Calculated properties

| compound | space group | system | method | remark | formation energy [eV per atom] | expt. |
|---|---|---|---|---|---|---|
| hexagonal Pt4MgCd | No. 174 | - | SevenNet-0 (machine-learned potential) | - | -0.41 | - |
| trigonal ZrSiO4 | No. 164 | - | DFT-PBE | doubtful | -2.83 | ZrSiO4 (phase not stated): formation enthalpy = -2033.4 kJ/mol (298 K) |
| cubic In2PdLi | No. 225 | - | DFT-PBEsol | - | -0.49 | - |
| Hf2ZrTiSi4 | Pm | - | DFT-PBEsol | - | -0.90 | - |
| tetragonal W4ZrN5 | No. 87 | - | MACE-MPA-0 (machine-learned potential) | - | -0.38 | - |
| YAlO3 | R-3c | started as R-3c | DFT-PBE | - | -3.28 | YAlO3 (perovskite, Pnma): formation enthalpy = -1813.4 kJ/mol (298 K) |
| trigonal In2SeS | No. 156 | - | DFT (LDA) | doubtful: it includes the strain energy of another functional's geometry | -0.55 | - |
| Ge4Si3C | P3m1 | - | SevenNet-l3i5 (machine-learned potential) | - | 0.32 | - |
| cubic Pd2Cd | No. 227 | - | DFT-r2SCAN | - | -0.18 | - |
| rhombohedral GeSi4C5 | No. 160 | - | PET-MAD-S 1.6 (machine-learned potential) | - | -0.20 | - |
| orthorhombic Ti2TaHfSi4 | No. 47 | - | MS2 | doubtful: it includes the strain energy of another functional's geometry | -0.35 | - |
| orthorhombic V2ZrN3 | No. 71 | - | MACE-MPA-0 (machine-learned potential) | - | -1.19 | - |
| tetragonal AlGaCdSe4 | No. 82 | - | r²SCAN+D4 | doubtful: it includes the strain energy of another functional's geometry | -0.85 | - |
| tetragonal WAs2 | No. 139 | - | PBE+D3(BJ) | - | 0.19 | - |
| monoclinic VO2 | No. 14 | - | DFT-PBE | doubtful: it includes the strain energy of another functional's geometry | -2.25 | formation enthalpy = -713.8 kJ/mol, or -2.466 eV/atom (298 K, Kubaschewski thermochemical tables) |
| Hf3InN4 | Pm-3m | - | DFT-r2SCAN | - | -1.34 | - |